Calculated properties

| compound | space group | case | method | remark | atomic volume [Å^3/atom] | observed |
|---|---|---|---|---|---|---|
| potassium tetrafluoropalladate(II) (K2PdF4) | I4/mmm | - | vdW-DF-cx | - | 17.2 | - |
| AlAsIn2P2 | Imm2 | - | PBEsol+D3 | - | 24.0 | - |
| titanium(I) fluoride (TiF) | Fm-3m | 10 GPa | PET-OMat-S (machine-learned potential) | - | 11.2 | - |
| Ni7Pd | P2/m | - | MACE-MPA-0 (machine-learned potential) | - | 11.6 | - |
| Ni2Pd4Si3 | Amm2 | - | r2SCAN+rVV10 | - | 12.9 | - |
| ordered Sn0.5Ge1.5SiN4 | Pm | uniaxial [100] strain of +2.4% | PBEsol | - | 12.4 | - |
| ordered ZnS0.6Se0.4 | Cm | uniaxial [001] strain of +1% | PBE | - | 21.6 | - |
| tantalum(V) oxide (Ta2O5) | Pmm2 | (001) in-plane biaxial strain of +3.6% | PET-OMat-S+D3(BJ) (machine-learned potential) | - | 13.3 | unstrained Ta2O5 (Pmmm): volume 12.73 Å³/atom (diffraction) |
| rocksalt scandium monobismuthide | Fm-3m | uniaxial [111] strain of +0.5% | r2SCAN | - | 27.2 | - |
| HgIn | R-3m | -1.2% biaxial strain in the (0001) plane | r2SCAN | doubtful: the k-mesh, or the interpolation on it, may be too coarse | 25.3 | unstrained HgIn (R-3m): volume 24.12 Å³/atom (diffraction) |
| LuPdGa2 | Cmmm | - | PET-OMAD-S (machine-learned potential) | doubtful: it relaxed to a cell whose proportions differ from the given one's by over 8% | 18.1 | - |
| MoReS2Se2 | P-6m2 | +1% biaxial strain in the (0001) plane | PBE+D3(BJ) | - | 18.2 | - |
| arsenic sulfoiodide (AsSI) | Pnma | - | PET-OMat-S+D3(BJ) (machine-learned potential) | - | 26.7 | - |
| LiMn4O8 | R-3m | +2% uniaxial strain along [0001] | PET-OMat-S (machine-learned potential) | - | 11.7 | unstrained LiMn4O8 (P213): volume 10.42 Å³/atom (293 K, diffraction) |
| BF4InS | F-43m | - | PET-MAD-S 1.6 (machine-learned potential) | - | 12.6 | - |
| ordered Hf0.5Zr0.5Ni3 | P-6m2 | - | PBEsol | - | 12.5 | - |
| GePb3Sn2 | P3m1 | - | r2SCAN | - | 36.3 | - |
| Al2LaO6Y | P4/mmm | - | PBE | - | 10.7 | - |
| LaNbSi2 | Pmn2_1 | - | PET-MAD-S 1.6 (machine-learned potential) | - | 19.5 | - |
| BGaP2 | R3m | (0001) in-plane biaxial strain of +2% | PBE+D4 | - | 16.1 | - |
| BInN2 | Cm | uniaxial [010] strain of +1% | LDA | - | 11.2 | - |
| Zn3CdTe4 | P-43m | - | AM05 | - | 29.7 | - |
| KYZr2O6 | P4/mmm | - | r2SCAN | - | 13.8 | - |
| GeHfO8Ti2 | P422 | 5 GPa | PBE | - | 9.9 | - |